{"formula": "trigonal AuInSn₂", "sg": "P3̄m1", "xc": "PET-OMat-S (machine-learned potential)", "E_form [eV per atom]": -0.1}
{"formula": "monoclinic CoNi₂Pt", "sg": "P2/m", "xc": "SevenNet-l3i5 (machine-learned potential)", "lowest optical phonon frequency at Γ (imaginary shown as negative) [cm^-1]": 68.60}
{"formula": "orthorhombic ordered Ge₀.₅Si₀.₅O₂", "sg": "Cmmm", "case": "+3% biaxial strain in the (001) plane", "xc": "SevenNet-l3i5+D3(BJ) (machine-learned potential)", "volume [Å³ per atom]": 9}
{"formula": "trigonal Au₃RbSe₂", "sg": "P3̄m1", "case": "+1.5% uniaxial strain along [0001]", "xc": "HSE06@PBE", "calculated lowest direct bandgap [eV]": 2.587}
{"formula": "tetragonal BiLiN₄Ta₂", "sg": "I4̄m2", "xc": "DFT (PBEsol)", "volume [Å³ per atom]": 12}
{"formula": "hexagonal CNa₂SSr₂", "sg": "P6̄", "case": "+1.5% uniaxial strain along [0001]", "xc": "DFT (PBEsol)", "volume [Å³ per atom]": 22}
{"formula": "orthorhombic Cd₂GaNiO₅", "sg": "Ima2", "xc": "r2SCAN meta-GGA", "highest spin moment of any atom [μ_B]": 1.090}
{"formula": "rhombohedral AlBi₃O₆", "sg": "R3", "xc": "MACE-MPA-0 (machine-learned potential)", "remark": "without LO-TO splitting", "maximum zone-center phonon frequency (no LO-TO splitting) [cm^-1]": 586}
{"formula": "Hf2ZrSnO8", "sg": "Pm", "xc": "r2SCAN meta-GGA", "remark": "doubtful", "harmonic mean of the directional hole effective masses [m_0]": 1.892}
{"formula": "PbFCl-type ClFSr", "case": "-1.5% uniaxial strain along [100]", "xc": "r2SCAN meta-GGA", "CBM effective mass [m_0]": 0.54}
{"formula": "monoclinic ordered Hf₀.₂₅Zr₀.₂₅Ti₀.₅O₂", "sg": "C2/m", "case": "-1.5% uniaxial strain along [001]", "xc": "DFT (PBE)", "calculated VBM–CBM gap [eV]": 2.1}
{"formula": "chalcopyrite BeN₂Si", "case": "+1.6% uniaxial strain along [001]", "xc": "DFT (PBEsol)", "volume [Å³ per atom]": 8, "lab value": "unstrained BeN2Si (Pna21): volume = 8.36 Å³/atom (diffraction)"}
{"formula": "rhombohedral LuO₃Sc", "sg": "R3m", "case": "on the lattice of InScO3", "xc": "WC", "harmonic mean of the directional hole effective masses [m_0]": 0.857}
{"formula": "orthorhombic Au₂Se₃", "sg": "Fdd2", "xc": "r2SCAN meta-GGA", "volume [Å³ per atom]": 24}
{"formula": "trigonal AlIn₄N₆Sc", "sg": "P3m1", "case": "at 5 GPa", "xc": "PET-OMat-S (machine-learned potential)", "volume [Å³ per atom]": 14}
{"formula": "cubic Tl", "sg": "Im3̄m", "xc": "DFT (PBE)", "a [angstrom]": 3.974, "density [g/cm3]": 10.81, "⟨d_NN⟩ [angstrom]": 3.442, "lab value": "a = 3.882 Å (β, bcc (A2), phase stable above 231 C), density = 11.54 g/cm³ (β)"}